With LAK, we obtain for olivine lithium iron(II) phosphate (-1% (001) biaxial strain) a net magnetic moment μ of 0.57 Bohr magnetons per atom. As measured, unstrained LiFePO4 (orthorhombic olivine, Pnma) has a saturation moment per atom of 0.6286 μB (single crystal, in a saturating field, 5 K, pulsed-field magnetization).